a learned potential, on a structure that the potential relaxed and DFT didn't gives NbB3 (space group C2/m, No. 12) a MLIP-relaxed volume (no DFT relaxation) of 8.56 Å3/atom, a MLIP formation energy (MLIP-relaxed structure, no DFT relaxation) of -0.519 eV per atom and a MLIP energy above competing phases (MLIP-relaxed structure, no DFT relaxation) of 55 meV/atom.

r2SCAN meta-GGA gives BaSr(BH4)3Cl (space group Cmcm, No. 63) a density of 2.16 g/cc and a cohesive energy of 3.51 eV per atom.

r²SCAN+rVV10 gives CsNaS (space group P4/nmm) a bulk modulus K of 25 GPa.

r²SCAN+U predicts that NaFeO2 (space group C2, No. 5) has a largest atom-resolved magnetic moment of 3.70 μ_B, a μ_0M_s of 0.00 T and an energy by which FM order is favored over the best competing order of -298 meV per magnetic atom. Experimentally, NaFeO2 (R-3m) has a saturation moment per atom of 1.25 μB (in a saturating field, pulsed-field magnetization to 25 T). Experimentally, NaFeO2 (β, Pna21) has an ordered moment of 4.2 μB (for Fe, 290 K).